{"compound": "orthorhombic manganese(II) sulfide", "space_group": "Amm2", "experimental value": "MnS (amorphous): formation enthalpy -213.8 kJ/mol (298.15 K, precipitated, pink)", "method": "r2SCAN", "energy of formation [eV/atom]": -0.98}
{"compound": "tetragonal titanium aluminide", "space_group": "I4₁/amd", "experimental value": "TiAl (P4/mmm): formation enthalpy -72.7 kJ/mol", "method": "r2SCAN", "energy of formation [eV/atom]": -0.40}
{"compound": "monoclinic RbAuBrCl₂", "space_group": "C2/m", "method": "r²SCAN+rVV10", "energy of formation [eV/atom]": -1.15}
{"compound": "Y3GaS2", "space_group": "Immm", "method": "r2SCAN", "energy of formation [eV/atom]": -1.79}
{"compound": "Cs2PoO3", "space_group": "P321", "method": "r²SCAN+rVV10", "energy of formation [eV/atom]": -1.47}
{"compound": "monoclinic LiWP₂O₇", "space_group": "P2₁", "method": "r²SCAN+U", "energy of formation [eV/atom]": -2.36}
{"compound": "orthorhombic FrCuPuSe₃", "space_group": "Cmcm", "method": "r²SCAN+rVV10", "energy of formation [eV/atom]": -1.35}
{"compound": "Ca2Rh5Si4", "space_group": "Fmmm", "method": "r2SCAN", "energy of formation [eV/atom]": -0.94}
{"compound": "InRh4Te8", "space_group": "F-43m", "method": "r²SCAN+rVV10", "energy of formation [eV/atom]": -0.40}
{"compound": "BaSrSi", "space_group": "F-43m", "method": "r2SCAN", "energy of formation [eV/atom]": -0.42}
{"compound": "monoclinic Ca₃In₂Sn₄", "space_group": "C2/m", "method": "r2SCAN", "energy of formation [eV/atom]": -0.49}
{"compound": "Fr2MgSn", "space_group": "Cmcm", "method": "r2SCAN", "energy of formation [eV/atom]": -0.20}